Calculated properties

Q: What does HISS give for orthorhombic Sr4IrRuO8 (space group Cmmm, #65) (remark: doubtful)?
A: The computed bandgap energy is 0.76 eV.

Task: estimate the HSE06 result for tetragonal NiSiGe (space group P4/mmm, #123).
Answer: computed bandgap energy 0.00 eV

Task: estimate the r2SCAN result for rhombohedral Co2ZnSn4 (space group R-3m, #166).
Answer: computed bandgap energy 0.00 eV

Q: What does HSE06 give for the (101) surface of tetragonal MgSc4Al5 (space group P4/mmm, #123) (6.2 Å thick film)?
A: The computed bandgap energy is 0.00 eV.

Task: estimate the HISS result for hexagonal Li3Ce2C4O12F (space group P6_3/mmc, #194) (remark: doubtful).
Answer: computed bandgap energy 5.54 eV

Q: What does HSE06 give for the (100) surface of In2Al3P2As3 (space group C2) (18.2 Å film)?
A: The computed bandgap energy is 1.82 eV.

When ZrTiO4 (alloy, Pbcn) is measured, the band gap is 3.65 eV (diffuse reflectance at room temperature).
Q: What does GW (G0W0 from r2SCAN) give for tetragonal ZrTiO4 (zirconium titanate) (space group P-42_1m, #113)?
A: The computed bandgap energy is 3.93 eV.

Task: estimate the r2SCAN result for the (110) surface of BaSr4Ca8 (space group C2/m) (10.3 Å film).
Answer: computed bandgap energy 0.00 eV

Task: estimate the BEEF-vdW result for the (11-20) surface of trigonal LiBaInCl6 (space group P312, #149) (9.9 Å thick film).
Answer: computed bandgap energy 3.24 eV

Task: estimate the HSE06 result for rhombohedral NaLuO2 (space group R-3m, #166).
Answer: computed bandgap energy 5.49 eV

Task: estimate the PBE0 result for orthorhombic Fr4ZrTe4 (space group Fmm2, #42).
Answer: computed bandgap energy 3.54 eV

Q: What does HSE06 give for monoclinic GeSbTe3 (space group C2/m, #12)?
A: The computed bandgap energy is 0.00 eV.

Q: What does PBEsol give for cubic Ba2P (space group Fd-3m, #227)?
A: The computed bandgap energy is 0.00 eV.

Task: estimate the HSE12 result for the (11-20) surface of MoMnGaC (space group P-3m1) (5.9 Å film).
Answer: computed bandgap energy 0.00 eV

Task: estimate the HSE06+D3(BJ) result for a sheet of ZrSnS2Te2 (space group Pm) (3 layers).
Answer: computed bandgap energy 0.00 eV

Q: What does PBEsol+DMFT give for the (010) surface of orthorhombic Ta2NbAsP2 (space group Amm2, #38) (10.0 Å thick film)?
A: The computed bandgap energy is 0.00 eV.